DFT results

Zn5CdS6 in P3m1
functional: SevenNet-0 (machine-learned potential)
formation energy: -0.76 eV/atom

AlN in F-43m
functional: DFT-PBE
volume: 10.6 Å³/atom
observed: AlN (P63mc): volume 10.43 Å³/atom (diffraction)

Cs2PdPt2S4 in C2/m
functional: optB88-vdW
hole mass (harmonic mean over directions): 2.334 m_e
energy of mixing from Cs2Pt3S4 and Cs2Pd3S4 in the Fmmm structure: -4.411 meV/atom

orthorhombic tridymite (SiO2) in C2221, (110) surface plane, 4.4 Å slab
functional: DFT-PBE
ionization potential: 8.34 eV
observed: SiO2 (amorphous): ionisation energy 9.4 eV

Ga2O3, (100) film, about 12 Å thick
functional: DFT-PBE
electron affinity: 4.49 eV

PbSiGe2 in P-4m2, arsenic dopant on a germanium site, substituted fraction x = 1/16
functional: DFT-PBEsol
density of states within about 0.4 eV of the Fermi level: 0.172 states/eV per atom

TiZrHf2O8 in P-42m
functional: DFT-PBE
mean electronic relative permittivity: 5.577

YScO3 in P21/m, (010) surface, 5.6 Å film
functional: WC
electron affinity: 0.80 eV

GaInSSe in R3m
functional: PBE+D3(BJ)
formation energy: -0.56 eV/atom

zinc-blende GaN
functional: DFT-r2SCAN
volume: 11.4 Å³/atom
observed: GaN (P63mc): volume 11.52 Å³/atom (diffraction)

L11 CuNi in R-3m, (10-10) surface plane, 4.2 Å slab
functional: DFT-PBEsol
work function: 4.90 eV

Ga3Al2P4As in Imm2, neutral Ga vacancy (next to 1 As and 3 P), 30-atom cell
functional: optB88-vdW
remark: doubtful: the moment doesn't fit the electron count, so bands are partly filled on this k-mesh
net spin moment of the cell: 1.11 μB
largest spin moment on one atom: 0.334 μB

Bi2Te3 in R-3m, two-dimensional structure, layer count 2
functional: r2SCAN+D4
ionization potential: 5.11 eV
observed: Bi2Te3 (R-3m): ionisation energy 5.3 eV (photoemission threshold)

Zr2Hf3Se10 in P-3m1, tellurium dopant on a selenium site (site 1 of 5), substituted fraction x = 1/30
functional: PET-OMat-S+D3(BJ) (machine-learned potential)
substitution energy: 0.83 eV

AlCl3 in R-3c, neutral vacancy on the chlorine sublattice, 32-atom supercell
functional: DFT-PBE
mean outward shift of the defect site's first shell of neighbours: 0.224 Å
largest shift of a host atom: 0.257 Å

SbTe2 in P-3m1
functional: DFT-PBEsol
lattice constant a: 4.338 Å
lattice constant c: 5.646 Å